Calculated properties

PBE gives Ir3RuSi8 (C2/m, monoclinic) a V/N of 16 Å^3/atom.
MACE-MPA-0 (machine-learned potential) gives La2CdMoO6 (R-3) (-3% biaxial strain in the (0001) plane) a V/N of 14 Å^3/atom.
PBE predicts that CsO (Immm) (+3% uniaxial strain along [001]) has a V/N of 29 Å^3/atom. In experiments on unstrained CsO (Immm), the volume is 26.11 Å³/atom (diffraction).
PBEsol predicts that Ge9Si (R3m, rhombohedral) has a V/N of 23 Å^3/atom.
PET-MAD-S 1.6 (machine-learned potential) predicts that SnMgGe2N4 (Cm, monoclinic) (under 5 GPa) has a V/N of 13 Å^3/atom.
PBE gives Al2InN3 (Cm, monoclinic) ((010)-plane biaxial strain: +1.2%) a V/N of 12 Å^3/atom.
CHGNet 0.3.0 (machine-learned potential) predicts that Si2N2O (Cmc2_1, orthorhombic) ((100)-plane biaxial strain: +1%) has a V/N of 12 Å^3/atom. Measurements on unstrained Si2N2O (Cmc21) find a volume of 11.82 Å³/atom (diffraction).
PBEsol gives FeNi2 (I4/mmm) a V/N of 11 Å^3/atom.